Calculated properties

AlN (F-43m) by PET-OMAD-S (machine-learned potential) => average volume per atom 10.5 Å³ per atom; vs lab value: AlN (P63mc): volume = 10.43 Å³/atom (diffraction)
monoclinic nickel diphosphide by r2SCAN meta-GGA => compression modulus 121 GPa
Mg3HgO4 (Cmmm) by r2SCAN meta-GGA => ΔEf -2.20 eV/atom
AlB4N3P2 (Cm) by r2SCAN meta-GGA => compression modulus 183 GPa
Mg2SSe (R-3m) by PET-OMAD-S+D3(BJ) (machine-learned potential) => lowest zone-center optical phonon frequency (negative if imaginary) 144.6 cm^-1, lattice thermal conductivity (κxx + κyy + κzz)/3 at room temperature 7.794 W m⁻¹ K⁻¹, phonon thermal conductivity κph in the plane normal to c at room temperature 7.360 W m⁻¹ K⁻¹, κL along the c axis at room temperature 8.662 W m⁻¹ K⁻¹, isotopically pure lattice thermal conductivity κ_pure at room temperature, averaged over x, y and z 8.078 W m⁻¹ K⁻¹
HfPb (Cmcm) by N12 => density of states N(E) averaged over approximately EF ± 0.2 eV 0.607 states/eV per atom, mean Fermi velocity ⟨vF⟩ 3.621 10⁵ m/s
Ca3SeC3 (P-6m2), uniaxial strain ∥ [0001]: -2.25% by HSE06 hybrid DFT => calculated lowest direct band-gap energy E_dir 2.783 eV, strain energy Es 4.003 meV/atom, uniaxial normal stress (compression negative) -2.993 GPa
RbK5P2 (P3m1) by rSCAN (remark: doubtful) => harmonic average of the effective mass of holes over crystal directions 1.754 m_e
In6WO12 (R-3), under biaxial strain of +3% in the (0001) plane by r²SCAN+D3(BJ)-ATM => strain energy Es 17.50 meV/atom, average in-plane stress (tensile positive) 7.220 GPa
RbAcSe2 (P6_3/mmc) by optB86b-vdW => average volume per atom 35.8 Å³ per atom
CsSrH2F (P4/mmm), at 0.5 GPa by PET-MAD-S 1.6 (machine-learned potential) (remark: without LO-TO splitting) => ω_max(Γ) 1096 cm^-1
SnGe2Si5 (Pmm2) by DFT-LDA => lowest zone-center optical phonon frequency (negative if imaginary) 66.47 cm^-1
Ta2V3Ni (R-3m) by r²SCAN+rVV10 => average volume per atom 14.2 Å³ per atom
TaSn (P213) by DFT (PBEsol) => bulk resistivity at room temperature 29.4 uOhm cm
CaPbSO6 (P312) by r²SCAN+rVV10 => average volume per atom 12.3 Å³ per atom
In2Ga3Sb5 (R3m) by HSE06 hybrid DFT => ΔEf -0.22 eV/atom
CsSbO2 (C2/c) by DFT (PBEsol) => ΔEf -1.59 eV/atom
KInS3 (Cmc2_1) by BEEF-vdW => average volume per atom 28.6 Å³ per atom
lead tungstate (Cmcm) by DFT (PBEsol) => calculated lowest direct band-gap energy E_dir 1.426 eV; vs lab value: PbWO4 (scheelite, I41/a): band gap = 3.9 eV
TaAlRu3 (Cmcm) by PET-MAD-S 1.6 (machine-learned potential) => lowest zone-center optical phonon frequency (negative if imaginary) 107.4 cm^-1
Cs4TlI5 (I4) by r2SCAN meta-GGA (remark: doubtful) => harmonic average of the effective mass of holes over crystal directions 2.571 m_e
Y3Rh2Ag (P4/mmm), under biaxial strain of -0.75% in the (001) plane by DFT (PBEsol) => ε⊥ (normal to the (001) plane) 0.840 %
Sc2InGaN4 (R3m) by RPA@r²SCAN => ΔEf -1.03 eV/atom
Sr2CaO2ClBr (I4mm) by DFT (PBEsol) (remark: doubtful) => harmonic average of the effective mass of holes over crystal directions 0.964 m_e